AlF3 in Pm-3m | PET-OMat-S (machine-learned potential) | V/N: 12.0 Å³ per atom [measured: AlF3 (R-3c): volume 10.92 Å³/atom (diffraction)]
rhombohedral In2NS in R-3m | PET-OMat-S (machine-learned potential) | V/N: 17.5 Å³ per atom
orthorhombic HfSnO4 in Cmmm | AM05 | V/N: 12.6 Å³ per atom
HfZr2TiN4 in P2/m, +2.4% biaxial strain in the (001) plane | PET-OMAD-S (machine-learned potential) | V/N: 11.4 Å³ per atom
monoclinic Ta2Pt2SSe7 in Pm, +2.25% biaxial strain in the (001) plane | PBE+D3(BJ) | V/N: 21.1 Å³ per atom
rhombohedral WMoS4 in R3m, +3% uniaxial strain along [11-20] | PBE+D3(BJ) | V/N: 17.5 Å³ per atom
trigonal Se in P3121 | DFT-LDA | V/N: 23.0 Å³ per atom [measured: volume 27.10 Å³/atom (diffraction)]
alpha-Zr, -2.4% biaxial strain in the (0001) plane | DFT (PBEsol) | V/N: 21.9 Å³ per atom [measured: unstrained Zr (P63/mmc): volume 23.28 Å³/atom (diffraction)]
tetragonal Cd3SeTe2 in I-4m2 | Stillinger-Weber (force field) | V/N: 31.8 Å³ per atom
orthorhombic AlB3N3Sb in Pmm2 | vdW-DF-C09 | V/N: 17.4 Å³ per atom
hexagonal Co2PAs in P-6m2 | DFT-LDA | V/N: 12.2 Å³ per atom
monoclinic Al2Ga2AsPSb2 in Pm | PET-OMat-S+D3(BJ) (machine-learned potential) | V/N: 25.1 Å³ per atom
CdZn3SSe3 in R3m | DFT (PBE) | V/N: 24.1 Å³ per atom
rhombohedral Ti3Mo3Co7 in R3m, +0.75% biaxial strain in the (11-20) plane | DFT (PBEsol) | V/N: 12.4 Å³ per atom
monoclinic Pb4S2SeTe in Pm | r2SCAN+rVV10 | V/N: 29.7 Å³ per atom
cubic Sr2ZrTiO6 in Fm-3m, -1% biaxial strain in the (111) plane | rigid-ion Morse (force field) | V/N: 13.0 Å³ per atom
trigonal Hg2PI in P3m1 | DFT (PBEsol) | V/N: 27.2 Å³ per atom
monoclinic Ti3IrSi4 in Pm, -0.75% uniaxial strain along [100] | r2SCAN meta-GGA | V/N: 14.3 Å³ per atom
hexagonal HfMoN2 in P-6 | DFT (PBEsol) | V/N: 11.4 Å³ per atom
tetragonal Ge5SiN8 in I-4 | PET-OMat-S (machine-learned potential) | V/N: 11.3 Å³ per atom
trigonal Hf3Nb3C4 in P3m1, at 8 GPa | r2SCAN meta-GGA | V/N: 13.6 Å³ per atom
tetragonal CdZnS2 in P-4m2, -4.5% uniaxial strain along [100] | PBE+D3 | V/N: 21.7 Å³ per atom
Sn2PbSi5 in Pm | GFN1-xTB (tight binding) | V/N: 26.5 Å³ per atom
rhombohedral Ga4NP2As in R3m | GFN1-xTB (tight binding) | V/N: 20.5 Å³ per atom
trigonal Ba3PbMn4O12 in P-3m1 | PET-OMat-S (machine-learned potential) (remark: not the ground state) | V/N: 13.2 Å³ per atom
rhombohedral Mg5S2Se2Te in R3m | DFT (PBE) | V/N: 26.6 Å³ per atom
HfVMo2N4 in Pmm2 | SevenNet-0 (machine-learned potential) | V/N: 10.2 Å³ per atom
Fe3Co4Pt in Cmmm, +2.4% uniaxial strain along [001] | DFT (PBEsol) | V/N: 11.7 Å³ per atom
monoclinic Sb3B5As8 in Pm | PET-MAD-S 1.6 (machine-learned potential) | V/N: 20.9 Å³ per atom
rhombohedral HgPbO3 in R32, -2% biaxial strain in the (0001) plane | DFT (PBEsol) | V/N: 14.6 Å³ per atom
LiMg2 in P-62m | DFT (PBEsol) | V/N: 21.3 Å³ per atom
wurtzite AlAs | DFT (PBE) | V/N: 23.5 Å³ per atom [measured: AlAs (F-43m): volume 22.67 Å³/atom (diffraction)]